First-principles data

formula & space group & system & lab value & theory & result \\
\hline
LiTiCl3 & #182 & - & - & r2SCAN+U & volume per atom 21.2 A^3/atom \\
AgCaO2 & C2/m & - & - & r²SCAN & density ρ 5.45 g/cm^3; decomposition energy (negative if stable) 73 meV/atom; atomization energy per atom 4.32 eV per atom \\
PrSiB3 & #47 & NSP calculation & - & PBE & E_form -0.48 eV per atom \\
TlPaWO6 & #46 & - & - & r²SCAN & volume per atom 18.1 A^3/atom \\
nickel(III) hydroxide & #146 & - & Ni(OH)3 (phase not stated): formation enthalpy = -669 kJ/mol (298 K, precipitated) & r2SCAN+U+rVV10 & E_form -1.02 eV per atom \\
Mn6Ru2Pt & I4/mmm & - & - & r²SCAN & highest magnetic moment on any atom 3.83 μB; saturation magnetic polarisation J_s 0.00 T; modulus of the electron spin polarization P(E_F) 0.0 %; energy of the lowest non-ferromagnetic order relative to the ferromagnetic state -295 meV per magnetic atom \\
YBiCl6 & #11 & - & - & HSE06 & theoretical bandgap 4.16 eV \\
Na3Os2O7 & I4/mmm & - & - & r²SCAN & magnetic moment per atom 0.00 μB/atom \\
TiVC2 & #166 & - & - & PBE & density ρ 5.36 g/cm^3; decomposition energy (negative if stable) 31 meV/atom; atomization energy per atom 7.24 eV per atom; Fermi-level density of states 0.41 per eV per atom \\
La2Fe3Co2Ni12 & #166 & - & - & r²SCAN & E_form -0.14 eV per atom \\
InAlF4 & #113 & - & - & r2SCAN+rVV10 & volume per atom 13.4 A^3/atom \\
lanthanum oxyselenide & #164 & - & volume = 20.44 Å³/atom (diffraction) & r2SCAN+rVV10 & volume per atom 20.6 A^3/atom \\